Simulation summary

[DD-r²SCANH with spin-orbit coupling] LiYS2 (R-3m): energy by which the lowest direct gap exceeds the band gap with the DD-r2SCANH functional = 1.14 eV
[HSE06] SrP (P-62m): calculated E_gap = 1.14 eV
[r²SCAN+rVV10] TlBa2Br3F2 (I4/mmm): ΔE_f = -2.78 eV atom⁻¹
[PBEsol] Au4GaSn3Sb (R3m), wavelength: 633, thickness: 10: smallest principal plasma frequency ħω_p = 5.19 eV, second-highest principal plasma energy divided by the highest = 1, R(633 nm) = 80 %, Q_LSP (−ε′/ε″) at 633 nm = 1.20, L* = 91, a* (+ red, − green) = 0.00
[HSE06] alpha-sodium antimony disulfide: calculated E_g (direct) = 1.68 eV, calculated density = 3.52 g cm⁻³, energy relative to competing phases = -48 meV per atom; vs experiment: NaSbS2 (alloy, Fm-3m): smallest direct gap 2.0 eV (film, optical absorption); NaSbS2 (β, NaCl type, high-temperature modification, Fm-3m): density 3.6 g/cm³ (X-ray density)
[optB86b-vdW] CaSn2N2 (P-3m1): atomic volume = 17.7 A^3/atom
[r²SCAN+rVV10, averaged at 300 K] CdInGaTe4 (I-4): ⟨m_h*⟩ = 0.47 m₀
[a learned potential, on a structure that the potential relaxed and DFT didn't] Ru2Os2B4H (P3m1): equilibrium volume V_0 from ML force field relaxation only (no DFT relaxation) = 9.24 A^3/atom, ΔE_f with both energy and relaxation from an ML potential instead of DFT = -0.174 eV atom⁻¹, MLP-predicted formation energy with respect to competing phases for a structure relaxed by the MLP only, without DFT = 67 meV per atom
[r²SCAN+rVV10] RaIF (P4/nmm): lowest zone-center optical phonon frequency = 59 cm-1, frequency of the highest optical mode at the Γ point (LO–TO splitting included) = 287 cm-1, mean polar phonon frequency = 91 cm-1
[r²SCAN+rVV10] Cd2Ga5As5I4 (Imm2): net magnetic moment μ = 0.00 μB per atom
[r2SCAN] Ce3Ni2Al3B (P-62m): net magnetic moment μ = 0.26 μB per atom
[r²SCAN+rVV10] CsYTe2 (R3m): calculated density = 5.08 g cm⁻³, energy relative to competing phases = 12 meV per atom, E_coh = 4.19 eV atom⁻¹
[r²SCAN, of the electrons alone, at long wavelengths] CuPaCl6 (R3): n = 2.051, birefringence = 0.477
[PBEsol] Zr2CN (R-3m): logarithmic average phonon frequency ω_log = 39.4 meV, clean-limit London penetration depth = 37 nm, ξ_clean = 525 nm, superconducting gap variation over the Fermi surface = 30 %, product λ⟨ω²⟩ of EPC constant and mean square phonon frequency = 1050 meV²
[r²SCAN+rVV10] TlOBr (Pmmn): effective hole mass m_h* along the direction of largest mass = 5.859 m₀, separation ΔE between the top valence band and the next lower band at the hole band edge = 0.14 eV, mean conduction-band effective mass parallel to the layers = 0.21 m₀
[r²SCAN+rVV10] YBr4O2(ClO2) (P-1): net magnetic moment μ = 0.00 μB per atom
[r2SCAN] CaYNiH5 (Ama2): atomic volume = 10.2 A^3/atom
[r²SCAN+D4] ordered Ga0.5Al0.5Cl2 (P4/n): net magnetic moment μ = 0.00 μB per atom
[PBEsol, quasi-harmonic to first order] Er2Pd6B (Fm-3m): average linear thermal expansion coefficient at room temperature (PBEsol) = 10.3 ppm/°C, PBEsol mean coefficient of linear thermal expansion (CLTE) between 300 and 1000 K = 10.8 ppm/°C, mode-averaged Grüneisen parameter at room temperature calculated with the PBEsol functional = 1.95, thermal pressure coefficient αK_T at room temperature (PBEsol) = 4.90 MPa/K
[HSE06] Cs6W2MoO12 (C2/m): calculated E_gap = 6.22 eV
[r²SCAN+rVV10] HgC2N3 (P-1): wavenumber of the softest optical phonon = 39 cm-1, frequency of the highest optical mode at the Γ point (LO–TO splitting included) = 2332 cm-1, total bandwidth of hyperbolic dispersion = 255 cm-1
[r2SCAN] Ag3CuCl4 (P-43m): atomic volume = 24.7 A^3/atom
[PBE] ThIrAs (P6_3/mmc): calculated density = 12.96 g cm⁻³, energy relative to competing phases = -43 meV per atom, E_coh = 6.59 eV atom⁻¹, DOS at the Fermi level = 0.37 per eV per atom
[r²SCAN+rVV10] Li4Y3S5 (R-3m): ΔE_f = -1.87 eV atom⁻¹